compound & space group & case & theory & remark & result & expt. \\
\hline
cadmium diarsenide & I4₁22 & - & LDA & - & lowest zone-centre optic mode frequency (negative when imaginary) 48.65 cm-1 & - \\
tungsten diboride & R3̄m & - & r2SCAN+rVV10 & - & heat of formation -0.4 eV atom⁻¹ & - \\
BaMgS₂O₈ & R3̄ & - & HSE06 & - & calculated E_gap 8.2 eV & - \\
MgScRh & I4mm & - & PBEsol+DMFT & - & largest screened d-shell local moment in the paramagnetic phase 0.043 Bohr magnetons; largest instantaneous d-shell moment m_inst 1.104 Bohr magnetons; ratio of the quasiparticle effective mass to the band mass 1.037 & - \\
MoSiB₄ & P6/mmm & - & rSCAN & - & cell volume per atom 9 Å3/atom & - \\
Sc₅InN₆ & Pmmm & - & TASK & doubtful & electron band mass 0.34 m₀ & - \\
magnesium molybdate & Cmcm & - & LDA & - & calculated direct gap Eg,dir 3.954 eV & MgMoO4 (C2/m): optical gap = 4.97 eV (the energy at which the edge's Urbach tails converge, from 100 to 500 K, by optical absorption, on a single crystal) \\
V5Cu & Cmmm & - & PBEsol & without LO-TO splitting & top zone-centre optical mode 295 cm-1 & - \\
Sn₂ZrF₈ & C2/m & ε_biax = -2.4% in the (001) plane & rVV10 & - & cell parameter a 10.13 Å; lattice parameter b 7.516 Å; cell length c 5.130 Å; mass density 4.282 g/cc; avg. NN distance rNN 2.091 Å; d_min(Sn–first shell) 2.194 Å & - \\
Sr₄Zn & Pm3̄m & - & WC & - & calculated E_gap 0.0 eV & - \\
Be2SSe & P-4m2 & -1.6% uniaxial strain along [110] & r2SCAN0 & - & calculated direct gap Eg,dir 4.578 eV & - \\
tungsten monohydride & P6₃/mmc & ε_biax = -3% in the (0001) plane & r2SCAN & - & strain perpendicular to the (0001) plane 2.331 % & - \\
PNO & I212121 & -1.6% uniaxial strain along [100] & r2SCAN & - & static εr 6 & - \\
2H-copper aluminum oxide & - & -4.5% axial strain in the [11̄00] direction & MS-B86bl & - & cell volume per atom 10 Å3/atom & unstrained CuAlO2 (P63/mmc): volume = 9.99 Å³/atom (diffraction) \\
Y₃Sc₂InN₆ & C2/m & - & DD-PBE0 & - & calculated E_gap 1.4 eV & - \\
V₂WNb₂ & R3̄m & - & PBEsol & - & compression modulus 211 GPa & - \\
AgIn2PSe2 & I-4m2 & -0.5% biaxial strain in the (001) plane & PET-MAD-S 1.6 (machine-learned potential) & without LO-TO splitting & top zone-centre optical mode 312 cm-1 & - \\
Ru₂Al₃ & I4/mmm & [100], [001] shear strain component = +2.25% & PBEsol & - & lowest zone-centre optic mode frequency (negative when imaginary) 144.1 cm-1 & - \\
TiPtSSe₃ & P3m1 & - & rVV10 & - & cell volume per atom 22 Å3/atom & - \\
KLaSn₂O₆ & Imm2 & - & BEEF-vdW & - & calculated direct gap Eg,dir 1.556 eV & - \\
SnGe5Si2 & Cmm2 & +1.5% biaxial strain in the (001) plane & r2SCAN & - & cell volume per atom 24 Å3/atom & - \\
BaNiGe & Pnma & - & PBEsol & - & DOS within ~0.4 eV of EF 0.600 states/eV per atom & - \\
HfTiNb2Ge2 & I4mm & - & PBEsol & - & lowest zone-centre optic mode frequency (negative when imaginary) 98.46 cm-1 & - \\
Sc2HfTe4 & Cmmm & - & SevenNet-0 (machine-learned potential) & - & heat of formation -1.1 eV atom⁻¹ & - \\